Relaxed structures from a DFT study of S on N's site in Si3N4 (P63/m); 2c (on the threefold axis) N site

They can include metastable forms, forms that only their symmetry keeps from distorting, and reference structures, such as a clean host or a free molecule. Many lattices were held, and may come from another functional.

A supercell with the defect (47 N, 1 S and 36 Si atoms, charge -1), relaxed in r2SCAN:
84
Lattice="3.8027 -6.5864 5.8111 -7.6053 0 5.8111 -3.8027 -6.5864 -5.8111" pbc="T T T"
N -2.794 -8.757 -2.172
N -6.297 -6.419 -2.157
N -2.379 -4.566 -2.217
N -1.478 -6.743 -0.75
Si -1.592 -5.02 -0.752
N -4.78 -4.456 -0.758
N -0.995 -11.254 -0.734
Si -3.632 -9.253 -0.735
N -5.216 -8.563 -0.736
N -8.965 -6.8 -0.732
Si -6.196 -5.449 -0.732
N -1.377 -1.957 -0.733
Si -0.127 -12.097 0.727
S -0.046 -9.006 0.737
N -7.617 -8.782 0.732
N -2.905 -8.69 0.719
Si -6.031 -8.111 0.73
Si -8.998 -7.728 0.734
Si -1.548 -7.63 0.723
N -6.179 -6.387 0.73
N -2.411 -4.584 0.716
Si -4.008 -3.916 0.697
N -3.801 -2.205 0.716
Si -2.214 -1.505 0.72
Si -2.489 -12.045 2.201
Si -5.414 -11.649 2.191
N -0.986 -11.253 2.185
N -3.828 -10.964 2.182
Si -3.624 -9.255 2.18
N -5.208 -8.56 2.193
N -8.958 -6.801 2.203
N -1.493 -6.743 2.195
Si -6.195 -5.442 2.179
Si 1.378 -5.411 2.194
Si -9.124 -5.064 2.171
Si -1.598 -5.023 2.185
N -7.548 -4.379 2.19
N -4.793 -4.432 2.165
N -0.003 -4.372 2.181
Si -7.347 -2.667 2.189
Si 0.209 -2.655 2.176
N -1.385 -1.966 2.176
Si -0.211 -10.557 3.54
N -2.759 -8.781 3.604
N -0.013 -8.818 3.636
Si -6.027 -8.115 3.65
Si 1.573 -8.124 3.619
Si -8.98 -7.753 3.644
Si -1.37 -7.744 3.616
N -6.2 -6.381 3.64
N 1.273 -6.418 3.597
N -2.431 -4.586 3.639
Si -4.017 -3.91 3.626
N -3.816 -2.209 3.603
Si -2.239 -1.531 3.625
Si -5.171 -1.149 3.635
N -6.196 -11.193 3.661
Si -7.816 -10.556 3.729
N -7.612 -8.811 3.657
N -6.56 -2.177 3.65
Si -5.322 -11.654 5.094
N -3.746 -10.967 5.078
Si -3.543 -9.259 5.074
N -5.091 -8.492 5.068
N -1.438 -6.791 5.072
Si 1.305 -5.463 5.058
Si -6.218 -5.402 5.076
Si -1.617 -5.065 5.089
N -7.6 -4.372 5.08
N -4.812 -4.4 5.082
N -0.033 -4.377 5.075
Si -7.39 -2.653 5.093
N -6.118 -11.241 6.537
N -2.747 -8.769 6.536
Si -5.861 -8.01 6.539
Si -1.358 -7.73 6.533
N 1.208 -6.397 6.536
N -6.144 -6.317 6.533
N -2.447 -4.62 6.547
N -6.552 -2.225 6.544
Si -4.031 -3.907 6.565
N -5.089 -8.485 8.01
N -1.43 -6.788 7.992
N -4.807 -4.422 8.034

A supercell with the defect (119 N, 1 S and 90 Si atoms, charge -1), relaxed in r2SCAN:
210
Lattice="0 -13.1728 0 -11.408 -6.5864 0 0 0 -14.5277" pbc="T T T"
N -9.917 -17.827 -13.801
N -6.55 -15.357 -13.801
Si -9.663 -14.598 -13.801
Si -5.162 -14.317 -13.801
N -2.592 -12.974 -13.801
N -9.946 -12.902 -13.801
Si -0.126 -12.09 -13.801
N -6.254 -11.207 -13.801
Si -7.832 -10.484 -13.801
S -0.043 -9.011 -13.801
N -10.357 -8.809 -13.801
N -7.616 -8.776 -13.801
N -2.904 -8.69 -13.801
Si -6.029 -8.108 -13.801
Si -9.001 -7.725 -13.801
Si -1.542 -7.635 -13.801
N -6.172 -6.382 -13.801
N -2.412 -4.591 -13.801
Si -4.001 -3.906 -13.801
N -3.797 -2.198 -13.801
Si -2.211 -1.494 -13.801
Si -9.125 -18.238 -12.353
Si -11.199 -9.238 -12.353
Si -7.347 -15.843 -12.339
N -8.892 -15.074 -12.328
N -5.237 -13.377 -12.34
Si -10.026 -11.99 -12.336
Si -2.49 -12.041 -12.321
Si -5.418 -11.653 -12.346
N -0.987 -11.246 -12.334
N -8.622 -10.981 -12.333
N -3.835 -10.963 -12.335
Si -3.629 -9.254 -12.343
N -5.214 -8.564 -12.336
N -8.956 -6.8 -12.329
N -1.478 -6.749 -12.322
Si -6.192 -5.439 -12.346
Si -1.595 -5.028 -12.334
N -7.549 -4.381 -12.332
N -4.791 -4.427 -12.347
N -0.002 -4.372 -12.337
N -1.384 -1.96 -12.345
Si -0.208 -10.559 -10.976
N -9.99 -17.775 -10.912
N -6.556 -15.362 -10.875
Si -9.819 -14.701 -10.902
Si -5.176 -14.322 -10.886
N -10.02 -12.968 -10.897
N -2.508 -13.001 -10.864
N -6.24 -11.207 -10.885
Si -7.817 -10.496 -10.883
N -10.394 -8.751 -10.893
N -7.609 -8.786 -10.864
N -2.79 -8.767 -10.901
N -0.003 -8.808 -10.891
Si -6.025 -8.108 -10.884
Si -1.378 -7.754 -10.902
Si -8.983 -7.742 -10.888
N -6.182 -6.383 -10.888
N -2.422 -4.585 -10.877
Si -4.014 -3.913 -10.888
N -3.812 -2.205 -10.893
Si -2.227 -1.526 -10.89
N -1.005 -11.024 -9.466
Si -9.195 -18.235 -9.45
Si -7.391 -15.849 -9.44
N -8.974 -15.138 -9.444
N -5.225 -13.377 -9.432
Si -10.033 -12.023 -9.441
Si -2.423 -12.024 -9.444
Si -5.394 -11.653 -9.438
N -8.63 -11.004 -9.436
N -3.804 -10.976 -9.432
Si -11.201 -9.258 -9.444
Si -3.592 -9.264 -9.443
N -5.178 -8.56 -9.437
N -9.014 -6.79 -9.437
N -1.411 -6.796 -9.445
Si -6.222 -5.433 -9.439
Si -1.591 -5.07 -9.439
N -7.599 -4.392 -9.433
N -4.817 -4.419 -9.437
N -0.001 -4.39 -9.436
N -1.376 -1.966 -9.44
N -10.03 -17.788 -7.993
N -6.587 -15.352 -7.985
Si -9.818 -14.7 -7.993
Si -5.188 -14.329 -7.987
N -10.004 -12.973 -7.989
N -2.396 -12.967 -7.984
N -6.233 -11.201 -7.986
Si -7.819 -10.501 -7.987
Si -0.213 -10.508 -8.008
N -10.391 -8.762 -7.989
N -7.608 -8.784 -7.983
N -2.783 -8.763 -7.99
N -0.001 -8.789 -7.992
Si -6.015 -8.11 -7.988
Si -8.989 -7.74 -7.989
Si -1.378 -7.746 -7.993
N -6.196 -6.385 -7.987
N -2.428 -4.621 -7.986
Si -4.011 -3.914 -7.988
N -3.804 -2.197 -7.988
Si -2.212 -1.516 -7.989
Si -9.201 -18.239 -6.537
Si -7.398 -15.851 -6.537
N -8.982 -15.145 -6.537
N -5.216 -13.379 -6.537
Si -10.03 -12.024 -6.537
Si -2.416 -12.015 -6.537
Si -5.393 -11.653 -6.537
N -8.628 -11.003 -6.537
N -3.802 -10.978 -6.538
N -1.013 -10.999 -6.537
Si -11.2 -9.263 -6.537
Si -3.59 -9.263 -6.537
N -5.176 -8.559 -6.537
N -9.019 -6.792 -6.537
N -1.407 -6.797 -6.537
Si -6.226 -5.434 -6.537
Si -1.591 -5.073 -6.537
N -7.606 -4.394 -6.538
N -4.821 -4.414 -6.537
N -0.001 -4.394 -6.538
N -1.376 -1.972 -6.537
N -10.03 -17.788 -5.082
N -6.587 -15.352 -5.09
Si -9.818 -14.7 -5.082
Si -5.188 -14.329 -5.087
N -10.004 -12.973 -5.086
N -2.396 -12.967 -5.091
N -6.233 -11.201 -5.088
Si -7.819 -10.501 -5.087
Si -0.213 -10.508 -5.066
N -10.391 -8.762 -5.085
N -7.608 -8.784 -5.091
N -2.783 -8.763 -5.084
N -0.001 -8.789 -5.083
Si -6.015 -8.11 -5.087
Si -8.989 -7.74 -5.086
Si -1.378 -7.746 -5.082
N -6.196 -6.385 -5.088
N -2.428 -4.621 -5.088
Si -4.011 -3.914 -5.086
N -3.804 -2.197 -5.086
Si -2.212 -1.516 -5.086
Si -9.195 -18.235 -3.625
Si -7.391 -15.849 -3.635
N -8.974 -15.138 -3.631
N -5.225 -13.377 -3.643
Si -10.033 -12.023 -3.634
Si -2.423 -12.024 -3.631
Si -5.394 -11.653 -3.637
N -8.63 -11.004 -3.639
N -3.804 -10.976 -3.643
N -1.005 -11.024 -3.609
Si -11.201 -9.258 -3.631
Si -3.592 -9.264 -3.631
N -5.178 -8.56 -3.637
N -9.014 -6.79 -3.638
N -1.411 -6.796 -3.629
Si -6.222 -5.433 -3.636
Si -1.591 -5.07 -3.636
N -7.599 -4.392 -3.642
N -4.817 -4.419 -3.638
N -0.001 -4.39 -3.639
N -1.376 -1.966 -3.635
N -9.99 -17.775 -2.162
N -6.557 -15.362 -2.199
Si -9.819 -14.701 -2.173
Si -5.176 -14.322 -2.189
N -10.02 -12.968 -2.178
N -2.508 -13.001 -2.211
N -6.24 -11.207 -2.19
Si -7.817 -10.496 -2.192
N -10.394 -8.751 -2.182
N -7.609 -8.786 -2.21
N -2.79 -8.767 -2.173
N -0.003 -8.808 -2.184
Si -6.025 -8.108 -2.191
Si -1.378 -7.754 -2.173
Si -8.983 -7.742 -2.186
N -6.182 -6.383 -2.187
N -2.422 -4.585 -2.198
Si -4.014 -3.913 -2.187
N -3.812 -2.205 -2.182
Si -2.227 -1.526 -2.185
Si -0.208 -10.559 -2.099
Si -2.49 -12.041 -0.753
N -1.478 -6.749 -0.752
Si -9.126 -18.238 -0.722
Si -7.347 -15.843 -0.736
N -8.892 -15.074 -0.747
N -5.237 -13.377 -0.734
Si -10.026 -11.99 -0.738
Si -5.418 -11.653 -0.728
N -0.987 -11.246 -0.74
N -8.622 -10.981 -0.741
N -3.835 -10.963 -0.74
Si -3.629 -9.254 -0.732
Si -11.199 -9.238 -0.722
N -5.214 -8.564 -0.738
N -8.956 -6.8 -0.745
Si -6.192 -5.439 -0.729
Si -1.595 -5.028 -0.741
N -7.549 -4.381 -0.743
N -4.791 -4.427 -0.727
N -0.002 -4.372 -0.738
N -1.384 -1.96 -0.73

A supercell with the defect (47 N, 1 S and 36 Si atoms, charge -1), relaxed in HSE06:
84
Lattice="3.7991 -6.5802 5.8041 -7.5982 0 5.8041 -3.7991 -6.5802 -5.8041" pbc="T T T"
N -2.791 -8.75 -2.167
N -6.293 -6.416 -2.153
N -2.378 -4.562 -2.213
N -4.778 -4.453 -0.757
N -0.993 -11.25 -0.732
Si -3.629 -9.246 -0.733
N -5.212 -8.558 -0.734
N -8.959 -6.793 -0.731
N -1.474 -6.737 -0.748
Si -6.193 -5.446 -0.73
Si -1.591 -5.015 -0.75
N -1.374 -1.958 -0.732
Si -0.129 -12.091 0.726
S -0.049 -9.007 0.736
N -7.613 -8.774 0.732
N -2.902 -8.681 0.72
Si -6.027 -8.107 0.731
Si -8.992 -7.72 0.734
Si -1.544 -7.624 0.723
N -6.174 -6.383 0.73
N -2.411 -4.582 0.716
Si -4.006 -3.912 0.697
N -3.796 -2.204 0.715
Si -2.209 -1.506 0.719
Si -2.488 -12.038 2.2
Si -5.409 -11.637 2.189
N -0.984 -11.249 2.184
N -3.824 -10.954 2.181
Si -3.62 -9.247 2.179
N -5.204 -8.554 2.192
N -8.952 -6.795 2.203
N -1.489 -6.737 2.193
Si -6.192 -5.44 2.177
Si 1.375 -5.409 2.192
Si -9.118 -5.06 2.169
Si -1.598 -5.018 2.183
N -7.542 -4.376 2.188
N -4.791 -4.43 2.163
N -0.004 -4.369 2.18
Si -7.338 -2.667 2.187
Si 0.21 -2.655 2.176
N -1.382 -1.966 2.175
Si -0.212 -10.55 3.536
N -2.756 -8.772 3.601
N -0.013 -8.812 3.631
Si -6.022 -8.111 3.647
Si 1.571 -8.122 3.615
Si -8.971 -7.746 3.642
Si -1.366 -7.737 3.611
N -6.196 -6.378 3.637
N 1.27 -6.417 3.593
N -2.431 -4.582 3.636
Si -4.017 -3.908 3.622
N -6.552 -2.176 3.646
N -3.814 -2.208 3.599
Si -2.237 -1.534 3.622
Si -5.164 -1.147 3.63
N -6.191 -11.183 3.657
Si -7.81 -10.548 3.726
N -7.606 -8.806 3.655
Si -5.319 -11.642 5.089
N -3.744 -10.957 5.073
Si -3.538 -9.251 5.068
N -5.086 -8.487 5.063
N -1.434 -6.785 5.066
Si 1.303 -5.462 5.052
Si -6.214 -5.4 5.071
Si -1.616 -5.059 5.084
N -7.593 -4.369 5.074
N -4.81 -4.398 5.077
N -0.032 -4.374 5.07
Si -7.381 -2.652 5.087
N -6.117 -11.233 6.531
N -2.743 -8.76 6.529
Si -5.858 -8.008 6.532
Si -1.353 -7.722 6.525
N 1.207 -6.394 6.529
N -6.14 -6.315 6.527
N -2.446 -4.615 6.539
N -6.545 -2.225 6.538
Si -4.03 -3.903 6.558
N -5.085 -8.481 8.001
N -1.428 -6.781 7.983
N -4.804 -4.42 8.026

A supercell with the defect (47 N, 1 S and 36 Si atoms, charge -1), relaxed in PBEsol:
84
Lattice="3.8129 -6.6042 5.8211 -7.6259 0 5.8211 -3.8129 -6.6042 -5.8211" pbc="T T T"
N -2.791 -8.78 -2.173
N -6.326 -6.448 -2.159
N -2.391 -4.566 -2.219
N -1.472 -6.753 -0.75
Si -1.601 -5.024 -0.751
N -4.803 -4.472 -0.76
N -0.998 -11.301 -0.73
Si -3.631 -9.279 -0.734
N -5.225 -8.596 -0.736
N -8.993 -6.805 -0.733
Si -6.222 -5.472 -0.732
N -1.371 -1.968 -0.734
Si -0.132 -12.16 0.729
S -0.054 -9.068 0.739
N -7.643 -8.803 0.733
N -2.903 -8.707 0.722
Si -6.046 -8.145 0.733
Si -9.021 -7.737 0.736
Si -1.533 -7.65 0.725
N -6.202 -6.415 0.732
N -2.425 -4.59 0.718
Si -4.032 -3.925 0.698
N -3.808 -2.211 0.719
Si -2.212 -1.52 0.722
Si -2.502 -12.087 2.207
Si -5.432 -11.666 2.195
N -0.989 -11.299 2.186
N -3.836 -10.991 2.186
Si -3.622 -9.279 2.185
N -5.217 -8.592 2.198
N -8.984 -6.808 2.209
N -1.488 -6.753 2.198
Si -6.222 -5.467 2.184
Si 1.373 -5.439 2.198
Si -9.156 -5.066 2.175
Si -1.607 -5.027 2.189
N -7.57 -4.39 2.194
N -4.818 -4.448 2.169
N -0.003 -4.385 2.186
Si -7.355 -2.676 2.192
Si 0.221 -2.666 2.183
N -1.379 -1.977 2.182
Si -0.224 -10.587 3.544
N -2.754 -8.801 3.611
N -0.013 -8.846 3.645
Si 1.58 -8.162 3.625
Si -1.362 -7.755 3.622
N 1.264 -6.451 3.604
N -6.224 -6.412 3.647
N -2.445 -4.59 3.646
Si -4.042 -3.921 3.633
N -3.829 -2.216 3.609
Si -2.243 -1.548 3.633
Si -5.177 -1.141 3.64
N -6.217 -11.209 3.668
Si -7.849 -10.586 3.738
N -7.635 -8.839 3.663
Si -6.042 -8.151 3.657
Si -8.996 -7.766 3.653
N -6.566 -2.182 3.656
Si -5.342 -11.671 5.104
N -3.757 -10.995 5.089
Si -3.54 -9.284 5.083
N -5.1 -8.525 5.078
N -1.437 -6.798 5.081
Si 1.302 -5.489 5.066
Si -6.244 -5.43 5.086
Si -1.625 -5.066 5.099
N -7.621 -4.384 5.089
N -4.837 -4.419 5.093
N -0.031 -4.388 5.086
Si -7.397 -2.664 5.101
N -6.151 -11.258 6.55
N -2.742 -8.789 6.548
Si -1.35 -7.739 6.545
N -6.173 -6.352 6.546
N 1.207 -6.425 6.548
Si -5.886 -8.054 6.551
N -2.461 -4.62 6.558
Si -4.057 -3.915 6.578
N -6.558 -2.233 6.557
N -5.098 -8.517 8.024
N -1.431 -6.794 8.007
N -4.83 -4.441 8.051
